Simulation summary

We ran DFT (PBEsol) on Hf₂ZrNbN₄ in P-6m2 and found that its cell volume per atom is 11.2 A^3/atom.

We ran DFT (PBEsol) on KF in Fm-3m (-1.6% biaxial strain in the (111) plane) and found that its cell volume per atom is 18.4 A^3/atom. As measured, unstrained KF (Fm-3m) has a volume of 19.11 Å³/atom (diffraction).

We ran AM05 on PdCuZn in I4mm and found that its cell volume per atom is 13.0 A^3/atom.

When Ca₂FeO₃ in Immm is calculated with hybrid DFT (HSE06) (remark: doubtful), the cell volume per atom is 13.0 A^3/atom.

When Cu₂Lu₂STe₃ in C2 is calculated with hybrid DFT (HSE06), the cell volume per atom is 25.3 A^3/atom.

When La₂W₄SiGe₃C₂ in I4mm is calculated with DFT (r2SCAN), the cell volume per atom is 16.8 A^3/atom.

We ran PET-OMAD-S+D3(BJ) (machine-learned potential) on 1T-hafnium(IV) sulfide (at 4 GPa) and found that its cell volume per atom is 18.9 A^3/atom.

We ran DFT (PBEsol) on ZnSnP2 in P-4m2 (+1.6% biaxial strain in the (001) plane) and found that its cell volume per atom is 22.6 A^3/atom.